Calculated properties

Si$_4$Ge$_3$Sn (space group P3m1) by PBEsol → a 3.985 Å, lattice parameter c 13.15 Å
Hf2ZrC3 (space group C2/m) by PBEsol → calculated E$_{gap}$ 0.00 eV
GeSi3 (space group C2/m) by GLLB-SC → calculated E$_{gap}$ 0.94 eV
(001) bcc Nb surface, 21.5 Å thick by r2SCAN (remark: doubtful: it includes the strain energy of another functional's geometry) → γ$_{surf}$ 2.40 J m⁻² [experiment: Nb (Im-3m): mean surface energy = 2.1 J/m² (high temperature, printed temperature unit doubtful)]
AgAl3 (space group R-3m) by EAM (force field) → V/N 16.6 Å³/atom
SrTa$_2$NbC$_6$ (space group Cm) by PET-MAD-S 1.6 (machine-learned potential) → polycrystalline shear modulus in the Voigt-Reuss-Hill approximation 52.42 GPa, Young's modulus E in the Hill approximation 142.3 GPa, maximum phonon frequency at Γ (simulation cell) 1402 cm⁻¹, E$_{mix}$ (ref. SrNb$_3$C$_6$ and SrTa$_3$C$_6$, both R3m) -1.776 meV per atom
CrTiN2 (space group P4/mmm), (110) surface, 8.3 Å film by LDA → net magnetization 0.63 μB per atom
(11$\bar{2}$0) hexagonal close-packed Y surface, 9.0 Å thick by PBEsol → γ$_{surf}$ 1.12 J m⁻²
(11$\bar{2}$0) PbCdSeTe surface (space group R3m), 6.5 Å thick by WC → calculated direct band gap 1.738 eV
InAlPAs (space group Pm), Mg substituting for In (site 2 of 3), 1 in 6 by PBEsol → substitution energy E$_{sub}$ 0.11 eV
(10$\bar{1}$0) NiAs-type CrTe surface, 10.5 Å thick by LDA → net magnetization 1.88 μB per atom
HP3-SiS$_2$ by HSE06@PBE → calculated E$_{gap}$ 4.33 eV
(010) Li$_2$HfO$_3$ surface (space group C2/c), 13.4 Å thick by PBE (remark: doubtful: it includes the strain energy of another functional's geometry) → γ$_{surf}$ 2.53 J m⁻²
(100) AlNbO$_4$ surface (space group P2$_1$), 9.7 Å thick by r2SCAN → γ$_{surf}$ 1.29 J m⁻²
W3MoSeS5Te2 (space group Pm) by r2SCAN+D3(BJ) → m$_e$* 0.65 m_0
Ge$_3$Si$_3$N$_8$ (space group P$\bar{6}$), neutral nitrogen vacancy (V$_\text{N}$) (next to 3 Si), cell size N$_{atoms}$ = 28 by PBEsol → highest spin magnetic moment among all atomic sites 0.096 μ_B
VPt$_3$ (space group Pm$\bar{3}$m) by SevenNet-l3i5 (machine-learned potential) → heat of formation -0.45 eV per atom [experiment: VPt3 (I4/mmm): formation enthalpy = -110 kJ/mol (direct synthesis calorimetry at 1473 K)]
(11$\bar{2}$0) wurtzite AlSb surface, 8.7 Å thick by WC → calculated E$_{gap}$ 1.29 eV [experiment: bulk AlSb (sphalerite, F-43m): band gap = 1.6 eV (298 K)]
MgCl$_2$ (space group Pmma), nanosheet, 1 monolayer by LDA → electron affinity (EA) 3.40 eV
Ti$_2$Ni$_2$SnSi (space group Pmn2$_1$) by PBE → V/N 15.2 Å³/atom
MgAl$_2$H$_8$, nanosheet by PBEsol → VBM depth below vacuum 7.73 eV
Ga$_3$AlN$_4$ (space group P3m1), carbon replacing nitrogen (C$_\text{N}$) (site 1 of 4), 1 out of 16 by PBEsol → substitution energy E$_{sub}$ 3.99 eV
CuTeBr (space group Fddd), sheet, 2 layers by PBE+D3(BJ) → VBM depth below vacuum 5.13 eV
Mg$_2$Zn$_3$Te$_5$ (space group Imm2) by HSE06@PBE → calculated E$_{gap}$ 2.48 eV